* MnFeAs2O6 (space group Cm): GGA-PBE lattice constant a 5.903 Å, lattice constant b 5.587 Å, lattice constant c 8.138 Å, density 4.431 g/cm³, mean distance to the nearest neighbour 1.872 Å, β of the conventional cell 95.15 °
* tetragonal Ga₅CoTi (space group No. 123): GGA-PBE lattice constant a 4.087 Å, lattice constant c 6.520 Å, density 6.945 g/cm³, mean distance to the nearest neighbour 2.544 Å, shortest distance from Ga to its first shell of neighbours 2.435 Å, longest distance from Ga to its first shell of neighbours 2.890 Å
* hexagonal Pt₂Mn₃Mo₃ (space group No. 187), +2.4% uniaxial deformation along [11̄00]: GGA-PBEsol lattice constant a 5.525 Å, lattice constant c 4.197 Å, density 12.82 g/cm³, mean distance to the nearest neighbour 2.561 Å, shortest distance from Mo to its first shell of neighbours 2.556 Å, longest distance from Mo to its first shell of neighbours 2.932 Å
* trigonal Sn₂TiS₃Se₃ (space group No. 156): PBE+D3(BJ) lattice constant a 3.659 Å, lattice constant c 17.57 Å, density 5.041 g/cm³, mean distance to the nearest neighbour 2.579 Å, shortest distance from Ti to its first shell of neighbours 2.451 Å, longest distance from Ti to its first shell of neighbours 2.611 Å
* alpha-MnS (space group Fm-3m), at 12 GPa: GGA-PBE (remark: not the ground state) lattice constant a 4.820 Å, density 5.162 g/cm³, mean distance to the nearest neighbour 2.410 Å, shortest distance from Mn to its first shell of neighbours 2.410 Å, longest distance from Mn to its first shell of neighbours 2.410 Å, change in volume -15.05 %; vs experiment: MnS (rock salt, Fm-3m) at ambient pressure: a = 5.224 Å (diffraction reference card); MnS (α, Fm-3m) at ambient pressure: density = 3.99 g/cm³ (pycnometry)
* tetragonal NiCoCaAs₂ (space group No. 119): GGA-PBEsol lattice constant a 3.988 Å, lattice constant c 10.02 Å, density 6.412 g/cm³, mean distance to the nearest neighbour 2.478 Å, shortest distance from Ni to its first shell of neighbours 2.319 Å, longest distance from Ni to its first shell of neighbours 2.319 Å
* YGa2AlN4 (space group Pm), -1.6% biaxial strain in the (001) plane: GGA-PBEsol lattice constant a 5.116 Å, lattice constant b 3.253 Å, lattice constant c 5.938 Å, density 5.233 g/cm³, mean distance to the nearest neighbour 1.932 Å, shortest distance from Y to its first shell of neighbours 2.131 Å
* trigonal Ge₂SiC (space group No. 156): rev-vdW-DF2 lattice constant a 3.026 Å, lattice constant c 8.338 Å, density 4.655 g/cm³, mean distance to the nearest neighbour 2.064 Å, shortest distance from C to its first shell of neighbours 1.852 Å, longest distance from C to its first shell of neighbours 2.035 Å